Calculations on AlGa4P2As3 (space group R3m, #160) (+3% biaxial strain parallel to (0001), zero out-of-plane strain) with hybrid DFT (HSE06) yield a theoretical E_g (direct) of 1.393 eV, a strain energy per atom of 22.92 meV per atom and an avg. in-plane stress (+ = tension) of 5.215 GPa.
Calculations on LiBaSb (space group P4/nmm) with hybrid DFT (HSE06) yield a theoretical E_g (direct) of 0.816 eV.
With hybrid DFT (HSE06), we obtain for CuNbO3 (space group C2/m) (+2% biaxial strain in the (001) plane, other dimensions held) a theoretical E_g (direct) of 2.350 eV, a strain energy per atom of 5.474 meV per atom and an avg. in-plane stress (+ = tension) of 3.074 GPa. In experiments on unstrained CuNbO3 (C2/m), the smallest direct gap is 2.09 eV (powder, diffuse reflectance).
With DFT (LDA), we obtain for Ga5P3Sb2 (space group I-4m2, #119) a theoretical E_g (direct) of 0.165 eV.
With CAM-B3LYP, we obtain for 2H β-gallium selenide (uniaxial [1-100] strain of +0.75%) a theoretical E_g (direct) of 4.279 eV. Experiment gives unstrained GaSe (P63/mmc) a smallest direct gap of 1.97 eV (powder, diffuse reflectance).
With optB86b-vdW, we obtain for Sc4S2TeSeH4 (space group C2/m) a theoretical E_g (direct) of 1.028 eV.
Calculations on Ga2AsSb (space group P-4m2, #115) (+1.5% (001) biaxial strain) with hybrid DFT (HSE06) yield a theoretical E_g (direct) of 0.690 eV. Experiment gives unstrained GaAs0.5Sb0.5 (alloy, F-43m) a band gap of 0.81 eV.
With hybrid DFT (HSE06), we obtain for stannite Cu2ZnSiTe4 (space group I-42m) a theoretical E_g (direct) of 1.174 eV. In the lab, Cu2ZnSiTe4 (I-42m) shows a band gap of 1.47 eV (tetragonal).